Calculated properties

calcium iodide, free-standing 2D crystal / HSE06 / calculated energy gap 4.99 eV
MnFePt$_6$ (#123), +1.5% biaxial strain in the (100) plane / r2SCAN / calculated energy gap 0.00 eV
CdSnSSe (P4/mmm) / PBE / ρ 5.847 g/cm3 / nearest-neighbor distance averaged over all atoms 2.858 Å / lattice parameter a 4.123 Å / c lattice constant 5.715 Å / average nearest-neighbor distance at the 6-coordinate Cd site 2.896 Å
monoclinic indium monoselenide / rev-vdW-DF2 (remark: without LO-TO splitting) / highest optical phonon frequency at Γ 206 cm^-1; vs observed: InSe (gamma (layered), R3m): highest zone-centre phonon = 227 cm⁻¹ (Raman)
RbKCd$_2$F$_6$ (#225) / vdW-DF2 / electron band mass 0.43 m₀
BeGeBi$_2$ (#160) / LDA / atomic volume 26.7 Å³/atom
Sr4In2PN (Amm2), -1% uniaxial strain along [100] / PBE / largest P–ligand distance in the first coordination shell 3.026 Å / average lateral strain 0.335 %
ZnFe$_2$Se$_4$ (#227) / PET-OMat-S (machine-learned potential) (remark: not the ground state) / formation enthalpy -0.29 eV per atom